Calculated properties

- spinel MgS4Y2 (space group Fd-3m): HSE06 theoretical least direct gap 2.79 eV, theoretical band gap with spin-orbit coupling 2.75 eV, density 3.18 g/cm³, energy above competing phases 11 meV/atom [measured: MgS4Y2 (phase not stated): band gap = 2.38 eV (monoclinic); MgS4Y2 (α, Yb3S4 type, Pnma): density = 3.62 g/cm³ (low-temperature modification, direct density measurement)]
- InLaO4Sr (space group Pnma): HSE06 theoretical least direct gap 4.23 eV, theoretical band gap with spin-orbit coupling 4.15 eV
- Ca3Co(CN)3 (space group P63/m): HSE06 theoretical least direct gap 2.01 eV
- CsIn3O5 (space group Pnma): HSE06 theoretical least direct gap 3.12 eV
- BaSiTeO6 (space group P312): HSE06 theoretical least direct gap 5.62 eV
- O6SrTeZr (space group P312): HSE06 theoretical least direct gap 4.62 eV
- O7Rb2Sn3 (space group Pnma): HSE06 theoretical least direct gap 3.41 eV, theoretical band gap with spin-orbit coupling 3.41 eV
- CdSSeZn (space group I212121): HSE06 theoretical least direct gap 2.16 eV, theoretical band gap with spin-orbit coupling 2.07 eV [measured: Cd0.5Zn0.5S0.5Se0.5 (wurtzite, P63mc): band gap = 2.43 eV (film, 300 K, optical transmission), band gap = 2.45 eV (film, 300 K, optical transmission)]
- RbLiMoO4 (space group Cc): HSE06 theoretical least direct gap 6.16 eV
- Bi14MoO24 (space group P1): HSE06 theoretical least direct gap 3.86 eV
- Lu2O6U (space group P2/c): HSE06 theoretical least direct gap 2.93 eV
- Ba4Nb2O9 (space group P63/m): HSE06 theoretical least direct gap 5.16 eV, theoretical band gap with spin-orbit coupling 5.15 eV
- HfPbS3 (space group Pnma): HSE06+D3 theoretical least direct gap 1.82 eV, theoretical band gap with spin-orbit coupling 1.62 eV, density 7.15 g/cm³, energy above competing phases -23 meV/atom [measured: density = 6.84 g/cm³ (orthorhombic, X-ray density)]
- TiSnO4 (space group Cmmm), no spin: r2SCAN+U+rVV10 theoretical least direct gap 2.37 eV
- calcium monoaluminate (space group P21/m): HSE06 theoretical least direct gap 6.95 eV
- O6SbTaTi (space group Cc): r2SCAN+U theoretical least direct gap 2.95 eV
- CaO6SnTi2 (space group Pmn21): HSE06 theoretical least direct gap 2.10 eV, theoretical band gap with spin-orbit coupling 2.09 eV
- TlMgBr3 (space group Cmcm): HSE06 theoretical least direct gap 4.62 eV
- Al2InN3 (space group Cmc21): r²SCAN theoretical least direct gap 2.32 eV
- Ca2Hf7O16 (space group R-3): HSE06 theoretical least direct gap 6.02 eV, theoretical band gap with spin-orbit coupling 5.98 eV
- VBO4 (space group I-4): r2SCAN+U theoretical least direct gap 3.34 eV
- Mg4O9Sb2 (space group P-3c1): HSE06 theoretical least direct gap 4.85 eV, theoretical band gap with spin-orbit coupling 4.83 eV
- zinc titanium nitride (space group Pna21): HSE06 theoretical least direct gap 4.05 eV, density 4.89 g/cm³, energy above competing phases -30 meV/atom
- InSbTe3 (space group R3m): HSE06 theoretical least direct gap 0.87 eV, theoretical band gap with spin-orbit coupling 0.15 eV